PBE0 run on Li2Mo2O5(SeO3)2 (Pmn21) finished: enthalpy of formation = -1.60 eV per atom
HSE06+D3 run on half-Heusler SnPdHf finished: lattice parameter along the a axis = 6.234 angstrom; vs measured: a = 6.299 Å (diffraction)